Q: What does DFT-HSE06 give for ordered CsCl₀.₅Br₀.₅ (space group P4/mmm) (biaxial ε∥ = +1.5%, (001) plane)?
A: The calculated minimum direct energy gap is 5.932 eV.

Measurements on InGaO3 (β-Ga2O3 type, C2/m) find a band gap of 3.3 eV (approximate).
Q: What does DFT-PBEsol give for hexagonal InGaO3 (space group P63/mmc)?
A: The calculated minimum direct energy gap is 1.774 eV.

Task: estimate the DFT-HSE06 result for titanium orthosilicate (space group F4̄3m) (strained +2.4% in shear between [110] and [001]).
Answer: calculated minimum direct energy gap 5.898 eV

Measurements on unstrained TiO2 (rutile, P42/mnm) find a smallest direct gap of 3.2 eV.
Q: What does GW (G₀W₀@PBE) give for rutile TiO2 (space group P42/mnm) (-0.8% uniaxial strain along [001])?
A: The calculated minimum direct energy gap is 3.145 eV.

Q: What does DFT-PBEsol give for NiAs-type magnesium monosulfide (space group P6₃/mmc)?
A: The calculated minimum direct energy gap is 3.513 eV.

In experiments on SiO2 (P42/mnm) at ambient pressure, the optical gap is 8.75 eV (single crystal, 290 K, optical absorption threshold).
Task: estimate the DFT-PBE result for alpha-quartz silicon(IV) oxide (P = 5 GPa).
Answer: calculated minimum direct energy gap 6.222 eV

Task: estimate the DFT-PBE result for HfGeO4 (space group Cmmm) (-0.75% uniaxial strain along [010]).
Answer: calculated minimum direct energy gap 1.506 eV

Q: What does HSEsol give for a free-standing 2D crystal of ordered SnS₁.₂₅Se₀.₇₅ (uniaxial ΔL/L0 = +1% along the in-plane direction orthogonal to a shortest lattice vector)?
A: The calculated minimum direct energy gap is 1.722 eV.

As measured, GaS (phase not stated) has a smallest direct gap of 3.05 eV (single crystal, 77 K).
Q: What does revTPSS give for GaS (space group P63mc)?
A: The calculated minimum direct energy gap is 1.748 eV.

Q: What does GLLB-SC give for ordered Cd₀.₂₅Zn₀.₇₅S₀.₇₅Se₀.₂₅ (space group Pm) (biaxial ε∥ = +0.5%, (001) plane)?
A: The calculated minimum direct energy gap is 2.876 eV.

Task: estimate the HSE06@PBE result for Mo2SeTe3 (space group P3m1).
Answer: calculated minimum direct energy gap 1.299 eV

Task: estimate the DFT-HSE06 result for PI3 (space group R-3) (-1% uniaxial strain along [1-100]).
Answer: calculated minimum direct energy gap 2.876 eV